Computed values

Fe2NiPd (P4/mmm) by EAM (force field) -> volume 12 Å³/atom
cubic PbCsBr₃ (Pm3̄m) by LDA -> volume 38 Å³/atom; vs measured: volume 40.45 Å³/atom (diffraction)
In₂AuNi₂ (P3m1) by LDA -> volume 16 Å³/atom
PdNi₃Te₈ (C2/m) by PBEsol -> volume 22 Å³/atom
SnFeTh₂N₂As₂ (P4̄m2) by rSCAN -> volume 20 Å³/atom
PtMoTiSi₃ (Amm2), +2.4% uniaxial strain along [001] by PBEsol -> volume 14 Å³/atom
TiZrMg₂O₆ (P4/mmm) by AM05+U -> volume 12 Å³/atom
NbCr4Mo2 (R-3m) by SG4 -> volume 13 Å³/atom